First-principles data

PBE run on IrZr [Cmcm] finished: shear modulus = 64.6 GPa, Young's modulus = 174 GPa
r2SCAN run on MgSiN₂ [R3̄m] finished: shear modulus = 206 GPa, Young's modulus = 483 GPa [expt.: MgSiN2 (Pna21): shear modulus 113 GPa (powder), Young's modulus 281 GPa (powder)]
r2SCAN run on CoThC₂ [Amm2] finished: shear modulus = 98 GPa, Young's modulus = 252 GPa
r2SCAN run on PdZrAs [P6̄2m], no spin finished: shear modulus = 57 GPa, Young's modulus = 151 GPa
r²SCAN+rVV10 run on Tl2AgVS4 [C2/c] finished: shear modulus = 7 GPa, Young's modulus = 19 GPa
PBE run on AlCoF₆ [Fm3̄m] finished: shear modulus = 49 GPa, Young's modulus = 125 GPa
r²SCAN+rVV10 run on Y₂O₂CN₂ [P3̄m1] finished: shear modulus = 22 GPa, Young's modulus = 63 GPa
r2SCAN run on Ti₂Ac₂As₂O₃ [I4/mmm] finished: shear modulus = 56.5 GPa, Young's modulus = 141 GPa
r²SCAN+rVV10 run on Gd2Mn2I [P-6m2] finished: shear modulus = 28.7 GPa, Young's modulus = 71.2 GPa
PBE run on CaIr2B2 [Fddd] finished: shear modulus = 60 GPa, Young's modulus = 162 GPa
r2SCAN run on SrAuBi [P63mc] finished: shear modulus = 23 GPa, Young's modulus = 59 GPa
r2SCAN run on VCr2Ge2 [Pbcm] finished: shear modulus = 67 GPa, Young's modulus = 158 GPa